| Crystal | Space group | Case | Theory | Volume [Å³/atom] | observed |
|---|---|---|---|---|---|
| HfO2 | C2/m | - | r²SCAN | 14.3 | HfO2 (P21/c): volume = 11.53 Å³/atom (diffraction) |
| TiCo6Ge6 | P6/mmm | - | PBE | 13.0 | - |
| monoclinic VBiO$_2$F$_2$ | #15 | - | PBE+U | 14.6 | - |
| cubic zirconium monosilicide | #216 | at 12 GPa | MACE-MPA-0 (machine-learned potential) | 24.2 | ZrSi (Cmcm) at ambient pressure: volume = 17.49 Å³/atom (diffraction) |
| PtCoGeSi | Pmc21 | -4.5% uniaxial strain along [100] | SevenNet-l3i5 (machine-learned potential) | 14.2 | - |
| LaGaO3 | Imma | -1.5% uniaxial strain along [001] | MACE-MPA-0+D3(BJ) (machine-learned potential) | 11.8 | unstrained LaGaO3 (Pnma): volume = 11.78 Å³/atom (diffraction) |
| orthorhombic HfTi$_3$O$_8$ | #21 | -3% biaxial strain in the (001) plane | PBEsol | 11.6 | - |
| LaAl2ScO6 | P3m1 | - | WC | 11.2 | - |
| rhombohedral RuCo$_3$GeSi$_3$ | #146 | - | PET-OMat-S (machine-learned potential) | 11.9 | - |
| orthorhombic Mg$_2$CrMoO$_8$ | #38 | - | PET-OMat-S (machine-learned potential) | 13.2 | - |
| hexagonal MoTaSe$_4$ | #187 | - | LDA | 20.1 | - |
| BaNi2As2 | I4/mmm | at 20 GPa | TPSS | 16.0 | - |